Within BEEF-vdW, a neutral zinc monovacancy (site 3 of 5) in CdZn5S4Se2 (space group Pm) (24-atom simulation cell, with respect to the elemental phases) is found to have a ΔEf of 3.7 eV.
Within DFT-PBEsol, hydrogen on the oxygen site (site 3 of 4) in Ruddlesden–Popper Ca3Mn2O7 (space group Cmc21) (1-in-28 replacement) (remark: not the ground state; doubtful: the moment doesn't fit the electron count, so bands are partly filled on this k-mesh) is found to have a total spin moment per cell of 24.78 Bohr magnetons and a largest atomic spin magnetic moment of 2.679 Bohr magnetons.
Ta substituting for Zr in Zr2FePd9 (space group P4/mmm) (1 in 4) was studied in DFT-PBEsol, where its ΔE_sub equals 1.3 eV.
Within DFT (r2SCAN), potassium nitride (K3N) (space group P63/mcm) is found to have an a-axis lattice constant of 7.737 angstrom and a c lattice constant of 7.211 angstrom. Experiment gives it a = 7.798, c = 7.592 Å (diffraction).
Within DFT (r2SCAN), Hf4Zr3Ti3Cu2 (space group R-3m) is found to have an electronic density of states near the Fermi level (within about 0.4 eV) of 1.240 states/eV per atom.
Within DFT (r2SCAN), gallium on the iron site in CuAl2-type diiron boride (1-in-16 replacement) is found to have a ΔE_sub of 1.0 eV.
Within SevenNet-l3i5 (machine-learned potential), niobium on the iron site in Co2FeSi (space group Fm-3m) (1-in-8 replacement) is found to have a ΔE_sub of 0.0 eV.
A neutral selenium monovacancy (site 2 of 4) in Hg3Zn5S4Se4 (space group Pm) (32-atom supercell) was studied in DFT (r2SCAN), where its average outward relaxation of the first-neighbor shell around the defect equals -0.213 angstrom and its displacement d_max of the most displaced host atom equals 1.052 angstrom.
Within DFT (r2SCAN), ScBiSe3 (100) (space group P21/m) (13.0 Å thick film) is found to have a surface energy of 0.6 J/m2.
Cd2HgZnTe4 (space group Amm2) was studied in GW (G0W0@r2SCAN), where its calculated largest energy gap near the Fermi level equals 0.978 eV and its calculated ε(lowest unoccupied) − ε(highest occupied) equals 0.978 eV.
Within r2SCAN+D3(BJ), HfZrIBr3Cl2 (space group P1) is found to have a formation energy from the elements of -1.8 eV per atom.
CuAg3V4O12 (space group Immm) was studied in DFT (r2SCAN) (remark: doubtful: the cell and its end members may not have kept one structure), where its ΔH_mix relative to CuVO3 (Im-3) and AgVO3 (Im-3) equals -0.056 meV/atom.